| crystal | space group | system | method | theoretical band gap [eV] | experiment |
|---|---|---|---|---|---|
| GdNbO4 | C2/c | - | PBEsol+U | 3.49 | optical gap 4.93 eV (from a fit that allows for excitons, at an unstated temperature, by diffuse reflectance, on a powder) |
| Zn$_{4}$Pb$_{4}$Se$_{7}$Te | P3m1 | lattice fixed to that of Cd$_{4}$Zn$_{4}$Se$_{7}$Te | HSE06 | 0.56 | - |
| intermetallic TiVCr | Imma | - | r2SCAN | 0.00 | - |
| intermetallic Hg$_{4}$AgAl$_{3}$ | P4/mmm | - | HSE06 | 0.00 | - |
| AuMnS$_{2}$ (gold manganese sulfide) | C2/c | - | PBEsol+DMFT | 0.00 | - |
| Li$_{2}$HgBr$_{4}$ (lithium mercury bromide) | Ama2 | - | HISS | 3.56 | - |
| Sc$_{2}$Zn$_{2}$S$_{2}$Se$_{3}$ | P$\bar{3}$m1 | - | r2SCANh | 1.31 | - |
| B$_{3}$Al$_{4}$As$_{6}$Sb | Imm2 | - | HSE06 | 0.69 | - |
| Mg3Pd4Al2 | P-3m1 | on the lattice of Mg3Pd4Hg2 | HSE12s+SOC | 0.00 | - |
| EuCo$_{4}$P$_{3}$ (europium cobalt phosphide) | P4/mmm | - | PBEsol+SOC | 0.00 | - |
| ZrIn2Ga | I4/mmm | - | HISS+SOC | 0.00 | - |
| Cd3LaZr2 | P4/mmm | - | PBEsol | 0.00 | - |
| GaInZnSe$_{3}$Te | P1 | ordered, space group P1, 50% unlike pairs | r2SCAN | 1.24 | - |
| B$_{4}$SbAsP$_{2}$ | Pm | [010]–[001] shear strain: +1.5% | r2SCAN | 0.46 | - |
| Au$_{2}$C$_{2}$N$_{2}$SeS | Pm | - | SCAN0 | 3.75 | - |
| Cr | Im$\bar{3}$m | -0.5% biaxial strain parallel to (001) | r2SCAN | 0.00 | unstrained Cr (bcc, Im-3m): band gap 0 eV (a metal, no gap) |
| MoF$_{6}$ (molybdenum fluoride) | R$\bar{3}$ | - | r2SCAN | 4.59 | - |
| RbCr$_{5}$S$_{8}$ (rubidium chromium sulfide) | C2/m | +0.5% biaxial strain parallel to (001) | HSE06 | 1.68 | - |
| CuAg$_{2}$PS$_{4}$ | I$\bar{4}$2m | - | HSE06 | 1.90 | - |
| Li2PdSe2 | Cmc21 | - | HSE06 | 1.09 | - |
| Rb2BaSn2Se4 | C2/m | - | LDA | 0.64 | - |
| intermetallic NbRuFeIn | F$\bar{4}$3m | - | LAK | 0.49 | - |
| K$_{2}$PbCd$_{2}$Te$_{4}$ (potassium lead cadmium telluride) | C2/m | -1% [100] uniaxial strain | LDA | 1.01 | - |
| CdSnSTe | Cm | at 3 GPa | r2SCAN | 0.00 | - |